First-principles data

Task: estimate the DFT (r2SCAN) result for Li2AgF5 (space group C2/m).
Answer: volume 13.5 Å³/atom

Q: What does DFT (PBEsol) give for GeS3Y4 (space group R-3m)?
A: The volume is 21.4 Å³/atom.

When Ca5N6Si2 (C2/m) is measured, the volume is 14.34 Å³/atom (293 K, diffraction).
Q: What does DFT (r2SCAN) give for Ca5N6Si2 (space group C2/c)?
A: The volume is 14.2 Å³/atom.

Task: estimate the r²SCAN+rVV10 result for PbS2 (lead disulfide) (space group P-3m1).
Answer: volume 24.3 Å³/atom

Task: estimate the r²SCAN+rVV10 result for Ge3Te4 (space group P-3m1).
Answer: volume 28.6 Å³/atom

Q: What does optB86b-vdW give for HfTe (space group P4/nmm)?
A: The volume is 24.2 Å³/atom.

Q: What does DFT (r2SCAN) give for Hf2InNb (space group P4/mmm)?
A: The volume is 20.9 Å³/atom.

Experimentally, ZrIr (Pm-3m) has a volume of 18.26 Å³/atom (diffraction).
Task: estimate the DFT (r2SCAN) result for ZrIr (space group Cmcm).
Answer: volume 18.3 Å³/atom